Simulation summary

We ran PBE+D3(BJ) on GaInN2 (#115) and found that its average volume per atom is 13.5 Å³ per atom.
We ran PBE+U on GaCrO3 (#161) and found that its average volume per atom is 10.2 Å³ per atom.
Experiment gives unstrained MgCl2 (P-3m1) a volume of 22.68 Å³/atom (diffraction). We ran PBE+D3 on MgCl2 (#136) (+2% biaxial strain in the (001) plane) and found that its average volume per atom is 23.1 Å³ per atom.
As measured, RuS2 (Pa-3) has a volume of 14.72 Å³/atom (diffraction). We ran PET-OMAD-S (machine-learned potential) on pyrite-type RuS2 (Pa-3) and found that its average volume per atom is 14.5 Å³ per atom.
When AlInZr2N4 (#65) is calculated with PET-OMat-S (machine-learned potential), the average volume per atom is 11.8 Å³ per atom.
We ran PET-OMAD-S (machine-learned potential) on Ge2SSe (#166) (at 2 GPa) and found that its average volume per atom is 19.7 Å³ per atom.
In experiments on unstrained MgGeO3 (C2/c), the volume is 10.88 Å³/atom (293 K, diffraction). We ran DFT (PBEsol) on MgGeO3 (C2/m) (+3% biaxial strain in the (001) plane) and found that its average volume per atom is 10.5 Å³ per atom.
When Sn2S3Se (#8) is calculated with PBE+D3(BJ), the average volume per atom is 23.4 Å³ per atom.
We ran DFT (PBE) on NiSnC (#216) and found that its average volume per atom is 14.5 Å³ per atom.
When Hf2ZrTiS8 (P2/m) is calculated with PBE+D3(BJ), the average volume per atom is 20.7 Å³ per atom.
As measured, ReO3 (Pm-3m) has a volume of 13.02 Å³/atom (diffraction). We ran MACE-MPA-0 (machine-learned potential) on ReO3 (#182) and found that its average volume per atom is 12.0 Å³ per atom.
When InN (P63mc) at ambient pressure is measured, the volume is 15.39 Å³/atom (diffraction). We ran GFN1-xTB (tight binding) on cubic InN (at 3 GPa) and found that its average volume per atom is 16.8 Å³ per atom.
We ran MACE-MPA-0 (machine-learned potential) on Sr2LaNbO6 (P4/mmm) and found that its average volume per atom is 16.5 Å³ per atom.
When La2YLuO6 (#6) is calculated with DFT (PBE), the average volume per atom is 15.0 Å³ per atom.
We ran DFT (PBEsol) on WVN2 (#25) and found that its average volume per atom is 9.3 Å³ per atom.
We ran DFT (LDA) on Ge2BiGaTe5 (#156) (-3% biaxial strain in the (0001) plane) and found that its average volume per atom is 26.6 Å³ per atom.